DFT results

PET-OMAD-S (machine-learned potential) run on hexagonal Tl3Ge (P63/mmc, no. 194) finished: V/N = 26.1 Å³/atom
DFT (PBEsol) run on monoclinic Sc5AlN6 (C2/m, no. 12), +0.75% uniaxial deformation along [100] finished: V/N = 10.8 Å³/atom
DFT (PBE) run on Sr2HfTiO6 (P4/mmm), at 4 GPa finished: V/N = 12.9 Å³/atom
DFT (PBEsol) run on rhombohedral Ga2Al2AsSb3 (R3m, no. 160) finished: V/N = 27.2 Å³/atom
PET-MAD-S 1.6+D3(BJ) (machine-learned potential) run on gamma-GaSe, +1% isotropic strain within the (0001) plane finished: V/N = 24.7 Å³/atom; vs measured: unstrained GaSe (P63/mmc): volume 24.13 Å³/atom (diffraction)
rev-vdW-DF2 run on WTiSeTe3 (P3m1), at 3 GPa finished: V/N = 23.3 Å³/atom
DFT (PBEsol) run on trigonal PbMgSe2 (P3m1, no. 156) finished: V/N = 31.6 Å³/atom
PET-MAD-S 1.6 (machine-learned potential) run on tetragonal Ba4BiSb (I4mm, no. 107), -1.6% isotropic strain within the (001) plane finished: V/N = 42.6 Å³/atom
DFT (r2SCAN) run on In2Ga4ScAlSe12 (P1) finished: V/N = 24.3 Å³/atom
DFT (PBEsol) run on NaSbTe2 (R-3m) finished: V/N = 30.9 Å³/atom
DFT (PBEsol) run on cubic NaAlO2 (Fd-3m, no. 227) finished: V/N = 15.8 Å³/atom
r2SCAN+rVV10 run on trigonal ordered MoS0.5Se1.5 (P-3m1, no. 164), P-3m1-ordered, unlike-pair fraction 5% finished: V/N = 20.0 Å³/atom